Compound  Symmetry  Case  Method  Remark  Result  experiment
Hf4C3N  P4/mmm  B_N, biaxial ε_∥ = +1.6% on (001), doping level 1/4  PBE  doubtful  energy of substitution 2.78 eV  -
rock-salt yttrium mononitride  -  (001) face, 9.7-Å-thick slab  PBEsol  -  calculated smallest direct gap 0.156 eV  bulk YN (Fm-3m): smallest direct gap 1.45 eV (powder, optical absorption edge)
In4Au  C2/m  (100) face, 6.0-Å-thick slab  rSCAN  -  density of states within about 0.2 eV of the Fermi energy 0.447 states/eV per atom  -
Pd2Si  P31m  neutral Si vacancy (site 2 of 2), 27-atom cell  PBEsol  -  average outward breathing displacement of the defect's nearest neighbours -0.047 angstrom; largest atomic shift in the host crystal 0.216 angstrom  -
ordered Hf0.5Zr0.5C  R-3m  (11-20) face, 8.3-Å-thick slab  PBE  -  workfunction 3.65 eV  -
ordered In0.5Ga0.25Al0.25N  P3m1  (11-20) face, 8.4-Å-thick slab  PBE  -  electron affinity (EA) 4.51 eV  -
Hg2P3Cl  C2/c  (001) face, 7.5-Å-thick slab  PBE  doubtful: a missing or small moment may come from starting with too little spin, or none  ionisation energy 5.17 eV  -
zinc-blende Si0.5Ge0.5  -  (110) face, film thickness: 11.8 Å, termination: H  MACE-MPA-0 (machine-learned potential)  -  surface formation energy with respect to the bulk and H2 molecules 0.154 J/m^2  -
Hf2SeSTe2  -  sheet  LAK  doubtful  ionisation energy 4.68 eV  -
BiSbTe3  R3m  isolated sheet, layer count 2  PBE+D3(BJ)  doubtful  electron affinity (EA) 4.31 eV  -
Ni2GeSi  Pmn21  (010) surface, 16.0 Å film  PBE  -  workfunction 4.64 eV  -
BiSb  R3m  (11-20) surface, 8.9 Å film  PBE  doubtful: it includes the strain energy of another functional's geometry  surface energy σ 0.25 J/m^2  -
TiTaGe2Si2  F222  -  SCAN  -  density of states within about 0.4 eV of the Fermi energy 0.281 states/eV per atom  -
ordered W0.5Mo0.5GeSi  C2/m  (100) face, 8.0-Å-thick slab  PET-OMat-S (machine-learned potential)  -  surface energy σ 1.63 J/m^2  -
CdSrGeTe4  -  slab model of the (100) surface, thickness ≈ 13 Å, indices referred to the ordered cell, S substituted for the outermost Te  LDA  -  ionisation energy 5.57 eV  -
BiSnSbSe4  R3m  -  SCAN  -  calculated ε(lowest unoccupied) − ε(highest occupied) 0.178 eV  -
SnHfS3Se  P3m1  Cl_S (site 2 of 3), 1 out of 12  SevenNet-l3i5+D3(BJ) (machine-learned potential)  -  energy of substitution -0.40 eV  -
InGaAlSb3  P3m1  (11-20) surface, 6.6 Å film  PBEsol  -  ionisation energy 4.75 eV  -
MnFeAl2F10  C2/m  -  PBE  -  average distance between Al and its 6 nearest neighbours 1.822 angstrom  -
SnPtS2Se2  P2/m  -  PBE+D3(BJ)  doubtful: the gap is so narrow that the bands may be inverted  m_e* 0.61 m_e  -
ordered HfSn0.5Ge0.5Si2O8  P-4m2  -  PBE  -  hole effective mass (harmonic mean over directions) 2.197 m_e; formation energy referenced to the I-4m2 phases of HfSnSi2O8 and HfGeSi2O8 5.030 meV per atom  -
AlMoSi  P3212  Sn_Al, 1 out of 9  MS2  doubtful: it includes the strain energy of another functional's geometry  energy of substitution 1.01 eV  -
Na3Cl2I  P-3m1  Se_I, biaxially strained by +2.4% in the ordered crystal's own (0001) plane, 1 out of 4  PW91  -  maximum spin magnetic moment on a single atom 0.715 Bohr magnetons  -
α-quartz silicon dioxide  P3221  neutral Va_Si, 27-atom host supercell  r²SCAN+D3(BJ)-ATM  -  calculated largest energy gap near the Fermi level 3.713 eV; calculated ε(lowest unoccupied) − ε(highest occupied) 1.067 eV  undoped SiO2 (hexagonal, P3121): band gap 8.9 eV (direct)
TiNbP2  Imm2  -  MACE-MPA-0 (machine-learned potential)  -  bulk modulus K 177 GPa  -
Pt2LaGeSi  Pmm2  (010) face, 15.1-Å-thick slab  r²SCAN  doubtful: it includes the strain energy of another functional's geometry  surface energy σ 1.12 J/m^2  -
Au2SiPSb  Amm2  -  PBEsol  -  formation energy 0.20 eV/atom  -
ZrHf2CN2  I4/mmm  (001) face, 13.9-Å-thick slab  PBEsol  -  density of states within about 0.2 eV of the Fermi energy 0.260 states/eV per atom  -
GeC3  P-4m2  -  GFN1-xTB (tight binding)  -  bulk modulus K 291 GPa  -
ordered Si0.5Ge0.25Sn0.25  Cm  (010) face, 10.3-Å-thick slab  revPBE  -  density of states within about 0.2 eV of the Fermi energy 0.401 states/eV per atom  -
WMoTe4  Pmn21  sheet, 2 layers  r²SCAN+SOC  -  workfunction 4.50 eV  -
HgCd5S3Te3  Pm  -  PBE+D4  -  calculated ε(lowest unoccupied) − ε(highest occupied) 0.182 eV  -